With r2SCAN+U, we obtain for monoclinic Ag1 Co2 O4 in C2/m, monoclinic a maximum local magnetic moment of 2.72 Bohr magnetons and a saturation magnetization of 0.00 T.
Calculations on monoclinic La1 Mn1 N2 in C2, monoclinic with DFT (r2SCAN) yield a maximum local magnetic moment of 3.07 Bohr magnetons, a saturation magnetization of 0.00 T and an energy of the lowest non-ferromagnetic order relative to the ferromagnetic state of -233 meV per magnetic atom.
With DFT (r2SCAN), we obtain for orthorhombic Au1 Fe1 Ni2 in Cmcm, orthorhombic (remark: the magnetic order is undecided) a maximum local magnetic moment of 3.19 Bohr magnetons, a saturation magnetization of 1.02 T and a spin polarization ratio at the Fermi energy (absolute value) of 47 %.
Calculations on trigonal B2 Ni3 Pd9 in P-3m1, trigonal with DFT (r2SCAN) yield a maximum local magnetic moment of 1.30 Bohr magnetons, a saturation magnetization of 0.00 T, a spin polarization ratio at the Fermi energy (absolute value) of 0.00 % and an energy of the lowest non-ferromagnetic order relative to the ferromagnetic state of -23 meV per magnetic atom.
Calculations on tetragonal Al1 Ge1 Mn2 in P4/mmm, tetragonal with DFT (r2SCAN) yield a maximum local magnetic moment of 3.56 Bohr magnetons, a saturation magnetization of 0.00 T, a spin polarization ratio at the Fermi energy (absolute value) of 0.00 % and an energy of the lowest non-ferromagnetic order relative to the ferromagnetic state of -120 meV per magnetic atom.
Calculations on hexagonal Ba4 Ir2 O12 Ti1 in P63mc, hexagonal with DFT (r2SCAN) (remark: the magnetic order is undecided) yield a maximum local magnetic moment of 1.00 Bohr magnetons and a saturation magnetization of 0.00 T.
With DFT (r2SCAN), we obtain for K4FeTe3 in Pnma a maximum local magnetic moment of 3.32 Bohr magnetons, a saturation magnetization of 0.00 T and an energy of the lowest non-ferromagnetic order relative to the ferromagnetic state of -5 meV per magnetic atom.
When NiTa2O6 (P42/mnm) is measured, the ordered moment is 1.6 μB (for Ni, 1.5 K, neutron powder diffraction). With DFT (r2SCAN), we obtain for trirutile-type nickel tantalate a maximum local magnetic moment of 1.66 Bohr magnetons, a saturation magnetization of 0.00 T and an energy of the lowest non-ferromagnetic order relative to the ferromagnetic state of -7 meV per magnetic atom.
Calculations on Co4Pd6Pt4Be in I4/mmm with DFT (r2SCAN) yield a maximum local magnetic moment of 2.16 Bohr magnetons, a saturation magnetization of 0.57 T, a spin polarization ratio at the Fermi energy (absolute value) of 48 % and an energy of the lowest non-ferromagnetic order relative to the ferromagnetic state of 9 meV per magnetic atom.
With hybrid DFT (HSE06), we obtain for monoclinic Cu1 F7 Na1 V1 in C2/c, monoclinic a maximum local magnetic moment of 0.83 Bohr magnetons, a saturation magnetization of 0.00 T and an energy of the lowest non-ferromagnetic order relative to the ferromagnetic state of -10 meV per magnetic atom.
With DFT (r2SCAN), we obtain for NiBe2 in I4/mmm a maximum local magnetic moment of 0.36 Bohr magnetons, a saturation magnetization of 0.16 T, a spin polarization ratio at the Fermi energy (absolute value) of 14 % and an energy of the lowest non-ferromagnetic order relative to the ferromagnetic state of 4.6 meV per magnetic atom.
In experiments on NiFe2O4 (Fd-3m), the ordered moment is 4.73 μB (for Fe, octahedral site, neutron diffraction). In experiments on NiFe2O4 (spinel, Fd-3m), the saturation magnetisation is 0.34 T (293 K). With r2SCAN+U, we obtain for monoclinic diiron nickel tetraoxide in C2/m, monoclinic a maximum local magnetic moment of 3.95 Bohr magnetons, a saturation magnetization of 0.00 T and an energy of the lowest non-ferromagnetic order relative to the ferromagnetic state of -203 meV per magnetic atom.
Calculations on monoclinic Ag1 Cs2 Cu2 Fe2 Se8 Ta1 in P2, monoclinic with DFT (r2SCAN) yield a maximum local magnetic moment of 3.47 Bohr magnetons, a saturation magnetization of 0.00 T and an energy of the lowest non-ferromagnetic order relative to the ferromagnetic state of -367 meV per magnetic atom.
With r2SCAN+U+rVV10, we obtain for monoclinic O7 Ta2 V1 in Cc, monoclinic (remark: the magnetic order is undecided) a maximum local magnetic moment of 0.79 Bohr magnetons, a saturation magnetization of 0.10 T and an energy of the lowest non-ferromagnetic order relative to the ferromagnetic state of 0.0 meV per magnetic atom.
With r2SCAN+rVV10, we obtain for triclinic Bi2 Fe1 Te5 Zn1 in P-1, triclinic a maximum local magnetic moment of 3.26 Bohr magnetons, a saturation magnetization of 0.00 T and an energy of the lowest non-ferromagnetic order relative to the ferromagnetic state of -38 meV per magnetic atom.
With r2SCAN+rVV10, we obtain for orthorhombic Bi1 O5 Sc2 in Immm, orthorhombic (remark: the magnetic order is undecided) a maximum local magnetic moment of 0.18 Bohr magnetons, a saturation magnetization of 0.00 T, a spin polarization ratio at the Fermi energy (absolute value) of 0.00 % and an energy of the lowest non-ferromagnetic order relative to the ferromagnetic state of -3 meV per magnetic atom.